First-principles data

[OFR2] Cu2ZnSnSe4 in I-42m: formation enthalpy = -0.41 eV per atom; vs experiment: Cu2ZnSnSe4 (I-4): formation enthalpy = -391.91 kJ/mol, or -0.50773 eV/atom (298 K, calorimetry from elements)
[r²SCAN+D3] melilite-type Ca2ZnSi2O7: formation enthalpy = -3.03 eV per atom
[PET-OMat (a learned potential that was trained on PBE), at its own relaxed structure and not DFT's] B2 RhAl in Pm-3m: formation enthalpy = -1.08 eV per atom; vs experiment: formation enthalpy = -212.7 kJ/mol (powder, direct synthesis calorimetry)
[r²SCAN+rVV10] NiCr2O4 in Fd-3m: formation enthalpy = -2.08 eV per atom; vs experiment: formation enthalpy = -1375.7 kJ/mol (cubic, 298 K)
[MACE-MPA-0 (a learned potential that was trained on PBE), at its own relaxed structure and not DFT's] C15 LuFe2 in Fd-3m: formation enthalpy = -0.17 eV per atom
[MACE-MPA-0 (a learned potential that was trained on PBE), at its own relaxed structure and not DFT's] AlB2-type magnesium diboride in P6/mmm, hexagonal: formation enthalpy = -0.14 eV per atom; vs experiment: formation enthalpy = -55.66 kJ/mol (calorimetry)
[HSE06] monoclinic WAl4 in Cm, monoclinic: formation enthalpy = -0.19 eV per atom
[PBE0] cubic Nb3Au in Pm-3n, cubic: formation enthalpy = -0.12 eV per atom
[rVV10] half-Heusler LuPtBi in F-43m, cubic: formation enthalpy = -0.91 eV per atom
[revTPSS] tetragonal copper(II) metaarsenite in P42/mbc, tetragonal: formation enthalpy = -0.97 eV per atom
[vdW-DF2] β-lithium aluminide in Fd-3m, cubic: formation enthalpy = -0.26 eV per atom; vs experiment: formation enthalpy = -13 kcal/mol, or -0.282 eV/atom (298 K)
[HSE06] argyrodite Ag8GeS6: formation enthalpy = -0.24 eV per atom; vs experiment: formation enthalpy = -288 kJ/mol (at 298 K, by electromotive force measurements)
[r²SCAN+D4] rhombohedral manganese bismuth telluride in R-3m, rhombohedral: formation enthalpy = -0.35 eV per atom
[vdW-DF3-opt2] Gd3Ga5O12 garnet: formation enthalpy = -2.69 eV per atom
[BEEF-vdW] monoclinic thorium dicarbide: formation enthalpy = -0.30 eV per atom; vs experiment: formation enthalpy = -117.2 kJ/mol (monoclinic, 298 K)
[vdW-DF2] tetragonal BaMn2P2 in I4/mmm, tetragonal: formation enthalpy = -0.81 eV per atom
[HSE06+D3] inverse spinel CuFe2O4 in Imma (remark: D3 may have made this false): formation enthalpy = -1.46 eV per atom; vs experiment: CuFe2O4 (phase not stated): formation enthalpy = -231.35 kcal/mol (298 K)
[r²SCAN+rVV10] TlSe-type thallium indium diselenide: formation enthalpy = -0.67 eV per atom
[PBE] inverse spinel iron orthotitanate in Imma, orthorhombic: formation enthalpy = -1.82 eV per atom; vs experiment: Fe2TiO4 (ulvöspinel, Fd-3m): formation enthalpy = -1493.8 kJ/mol (298.15 K)
[LDA] orthorhombic mercuric sulfate in Pmn21, orthorhombic: formation enthalpy = -1.32 eV per atom; vs experiment: formation enthalpy = -704.2 kJ/mol (orthorhombic, 298 K)
[LDA] Heusler Rh2CuSn in Fm-3m: formation enthalpy = -0.34 eV per atom
[HSE06+D3] zvyagintsevite (Pd3Pb): formation enthalpy = -0.51 eV per atom; vs experiment: formation enthalpy = -118.4 kJ/mol (high-temperature direct synthesis calorimetry)
[B3LYP] rock salt europium telluride in Fm-3m, cubic: formation enthalpy = -2.00 eV per atom; vs experiment: formation enthalpy = -389.9 kJ/mol (rock-salt, 298 K)
[SCAN] Mn2ZnAs2 in P-3m1: formation enthalpy = -0.22 eV per atom